Compound; Space group; System; Method; Remark; Result; experiment
FeKF6; R-3; in the KOsF6 lattice; r²SCAN+SOC; -; "largest spin moment on one atom 2.525 μB; largest orbital moment on one atom, in size 0.002 μB"; -
TiIn2RbCl6; R3; (0001) in-plane biaxial strain of +0.75%; HSE06; doubtful: the run may have ended in a false, metastable or unconverged electronic or spin state; largest spin moment on one atom 0.933 μB; -
H8Co3P2O12; P2_1/c; -; r²SCAN+rVV10; -; largest spin moment on one atom 2.650 μB; -
V2YO6; P-31m; -; TPSS; -; largest spin moment on one atom 0.571 μB; -
Mn3N2; I4/mmm; -; HSE06; -; largest spin moment on one atom 3.394 μB; ordered moment = 3.4 μB (for Mn, 11 K, neutron powder diffraction)
SnMnNa2Te4; P-4; -; r2SCAN; doubtful: it relaxed to a cell whose proportions differ from the given one's by over 8%; "largest spin moment on one atom 4.347 μB; median energy of the optical transitions 4.390 eV"; -
RbCrS2O8; P-3; -; DD-r²SCANH; -; largest spin moment on one atom 2.882 μB; -
NdOI; P4/nmm; -; r²SCAN+D3(BJ); -; largest spin moment on one atom 2.895 μB; -
MnAg2SO6; R3; -; HSE06; -; "largest spin moment on one atom 2.954 μB; median energy of the optical transitions 7.092 eV"; -
C4H12Br4FeP; F-43m; under 2 GPa; LDA; -; largest spin moment on one atom 3.543 μB; -
MoNiF6; R-3; -; SOGGA; -; largest spin moment on one atom 1.504 μB; -
NiWO4; P2/c; +2% biaxial strain in the (010) plane, other dimensions held; HSE06; -; "largest spin moment on one atom 1.747 μB; median energy of the optical transitions 7.970 eV"; unstrained NiWO4 (P2/c): ordered moment = 2.25 μB (single crystal, for Ni, single-crystal neutron diffraction)
Cr2Cu2Ca2TeS5; Pm; -; HSE06; -; largest spin moment on one atom 3.117 μB; -
AlFeLa2O6; C2/m; (001) in-plane biaxial strain of +3%; optB88-vdW; -; largest spin moment on one atom 3.923 μB; -
MoPO5; C2/c; at 4 GPa; HSE06; -; largest spin moment on one atom 0.874 μB; -
CoBaO2; Cmme; -; HSE06; -; largest spin moment on one atom 2.608 μB; -